DFT results

LDA (VWN) predicts that rhombohedral BiAlO3 (R3m) has a calculated smallest valence-to-conduction band gap at the same k-point of 2.867 eV.
PET-OMAD-S (machine-learned potential) gives tetragonal MgO (P42/mnm) (lattice parameters set to ZnO values) a frequency of the lowest Γ-point optical mode (negative values denote imaginary frequencies) of 93.54 cm⁻¹.
r2SCAN+rVV10 predicts that orthorhombic GaIn2N3 (Cmcm) has an atomic volume of 13.5 Å^3/atom.
DFT (LDA) predicts that trigonal ordered WSnS2.5Te1.5 (P3m1) ((0001) biaxial strain, ε = -1%) has a calculated bandgap energy of 0.00 eV.
TASK gives orthorhombic SnPbSeTe (Pmn21) (at 1.5 GPa) a hole eff. mass (directional harmonic avg.) of 0.229 m_0.
DFT (r2SCAN) gives orthorhombic TiWSi4 (Amm2) (under uniaxial strain of -2.4% in the [001] direction) a first-shell Ti bond distance (max.) of 2.664 Å and a mean transverse strain ε_trans of 0.627 %.
SevenNet-l3i5 (machine-learned potential) gives tetragonal ordered InTa0.5Nb1.5Ge2Sb (I4mm) a bulk modulus B_0 of 125 GPa.
DFT-PBEsol predicts that In2GaP3 (P3m1) has an atomic volume of 23.6 Å^3/atom.
DFT-PBE predicts that trigonal RhPt3Al6 (P3m1) (remark: doubtful: it includes the strain energy of another functional's geometry) has a formation enthalpy of -0.93 eV atom⁻¹.
PBEsol+D3(BJ) gives orthorhombic Mg5ZnO6 (Cmmm) (at 8 GPa) an atomic volume of 8.9 Å^3/atom.
PBE+D3(BJ) predicts that trigonal ordered AuGaSe1.5Te0.5 (P3m1) has a density of states within about 0.2 eV of the Fermi energy of 0.329 states/eV per atom.
SevenNet-l3i5 (machine-learned potential) gives hcp Cu (P63/mmc) an atomic volume of 11.8 Å^3/atom. As measured, Cu (Fm-3m) has a volume of 11.49 Å³/atom (180 K, diffraction).
DFT-PBEsol gives monoclinic Co3Ni3P2As4 (Cm) ((010) biaxial strain, ε = +1.6%) an a-axis lattice constant of 18.64 Å, a b of 3.331 Å, a c-axis length of 5.055 Å, a theoretical density of 7.561 g cm⁻³, a ⟨d_NN⟩ of 2.244 Å and a d_min(As–first shell) of 2.265 Å.
HSE06@PBE predicts that a nanosheet of GaSe has a calculated bandgap energy of 2.99 eV.
DFT (r2SCAN) gives monoclinic ordered Hf0.25Ti0.75Ge0.5Si1.5 (P2) (at 12 GPa) a density of states within about 0.4 eV of the Fermi energy of 0.313 states/eV per atom.
DFT-PBE gives a sheet of Bi3O4 a calculated bandgap energy of 0.00 eV.
DFT-PBE predicts that anatase TiO2 ((001) biaxial strain, ε = -1%) has a calculated bandgap energy of 2.16 eV. In experiments on unstrained TiO2 (anatase, I41/amd), the band gap is 3.3 eV (298 K, stated as direct).
rev-vdW-DF2 gives trigonal ordered W0.25Mo0.75Se0.25Te1.75 (P3m1) (under uniaxial strain of -3% in the [11-20] direction) a mean transverse strain ε_trans of 0.589 %.
revPBE+D3(BJ) predicts that B2 CuZn (at 7.5 GPa) has a density of states within about 0.2 eV of the Fermi energy of 0.243 states/eV per atom, a mean carrier speed at the Fermi energy of 13.58 10⁵ m/s, an isotropically averaged Drude plasma energy of 9.774 eV and a product of resistivity and electron mean free path, averaged over directions of 7.043 10⁻¹⁶ Ω m².
PET-OMAD-S (machine-learned potential) predicts that CuPt-ordered InP0.5As0.5 (R3m) (under uniaxial strain of +1% in the [0001] direction) has an atomic volume of 26.9 Å^3/atom.
DFT (r2SCAN) gives Heusler Co2MnSi (Fm-3m) (on the lattice of Co2MnGa) an elastic-constant Debye temperature T_D of 571.2 K. Experimentally, unstrained Co2MnSi (Fm-3m) has a Debye temperature of 520 K (calorimetric, low-temperature specific heat).
PBE+U predicts that Li2TaAsO6 (R-3) (on the lattice of Li2TaNbO6) has a calculated bandgap energy of 2.04 eV.
DFT (r2SCAN) gives tetragonal LiAsSe2 (P4/mmm) an energy relative to the Cc phase of 136.3 meV/atom and a mean carrier speed at the Fermi energy of 3.615 10⁵ m/s.
DFT (r2SCAN) predicts that trigonal ordered Sn0.125Si0.375Ge0.5 (P3m1) (under +4.5% shear between [0001] and [1-100]) has a calculated bandgap energy of 0.00 eV.